First-principles data

Calculations on cubic Mg$_2$Ge with MACE-MPA-0 (machine-learned potential) yield a cell volume per atom of 22 Å3/atom.

Calculations on stannite Cu2CdSnSe4 (space group I-42m) (+2% uniaxial strain along [110]) with DFT (r2SCAN) yield a cell volume per atom of 25 Å3/atom. Measurements on unstrained Cu2CdSnSe4 (I-42m) find a volume of 24.26 Å³/atom (diffraction).

With DFT (PBEsol), we obtain for PbSb2O6-type SrSb$_2$O$_6$ a cell volume per atom of 15 Å3/atom. Experimentally, it has a volume of 14.35 Å³/atom (294 K, diffraction).

With DFT (r2SCAN), we obtain for ordered Sn$_{0.5}$Ge$_{0.5}$ (space group No. 44) (-1% axial strain in the [010] direction) an electronic density of states near the Fermi level (within about 0.2 eV) of 0.059 states/eV per atom, an E$_{strain}$ of 0.871 meV atom⁻¹ and a stress along the uniaxial loading direction (positive for tension) of -0.904 GPa.

With DFT (PBEsol), we obtain for PtNiGeSi (space group No. 31) (+3% axial strain in the [010] direction) a lattice parameter a of 3.440 angstrom, a b lattice parameter of 5.675 angstrom, a cell parameter along the c axis of 5.807 angstrom, a density of 10.38 g/cm³, a ⟨d$_{NN}$⟩ of 2.398 angstrom and a minimum first-shell distance around Ni of 2.351 angstrom.

With DFT (PBEsol), we obtain for SrPbCrNbO6 (space group F-43m) a largest local spin magnetic moment μ$_{spin}$ of 2.540 μ_B.

Calculations on GePbCSn (space group Pmm2) with DFT (PBEsol) yield a cell volume per atom of 24 Å3/atom.

Calculations on TaBiO$_4$ (space group No. 63) with PET-MAD-S 1.6 (machine-learned potential) yield a cell volume per atom of 14 Å3/atom. As measured, TaBiO4 (Pnna) has a volume of 13.72 Å³/atom (diffraction).

With DFT (PBE), we obtain for LiAgCl$_2$ (space group No. 166) a hole effective mass (harmonic mean over directions) of 0.986 m0.

With DFT (PBE), we obtain for Ca$_5$Fe$_2$Sb$_6$ (space group No. 55) a total magnetic moment per atom of 0.5 μB per atom.

With DFT (r2SCAN), we obtain for ordered Hf$_{0.25}$Zr$_{0.25}$Ti$_{0.5}$Si$_2$ (space group No. 38) (-1% (001) biaxial strain) a lattice parameter a of 7.145 angstrom, a b lattice parameter of 3.562 angstrom, a cell parameter along the c axis of 14.28 angstrom, a density of 5.391 g/cm³, a ⟨d$_{NN}$⟩ of 2.506 angstrom and a minimum first-shell distance around Ti of 2.585 angstrom.

Calculations on PdCoSi$_2$ (space group No. 26) with DFT (PBEsol) (remark: doubtful: it includes the strain energy of another functional's geometry) yield an enthalpy of formation of -0.6 eV/atom.

Calculations on BaLiAgGeSe$_4$ (space group No. 82) (+2% axial strain in the [001] direction) with DFT (PBEsol) (remark: doubtful) yield an average electronic part of the relative permittivity of 7.119 and a static refractive index n(0) averaged over directions of 2.668.

With DFT (PBE), we obtain for MoRu$_2$ (space group No. 227) a calculated band gap of 0.0 eV.

Calculations on HfCrN$_2$ (space group No. 187) with SevenNet-0 (machine-learned potential) yield a lowest ω$_{opt}$(Γ) (< 0 if imaginary) of -96.50 1/cm.

With DFT-LDA, we obtain for ordered Cd$_{0.5}$Zn$_{0.5}$S (space group No. 115) (remark: without LO-TO splitting) a highest-frequency Γ mode without LO–TO splitting of 319 1/cm.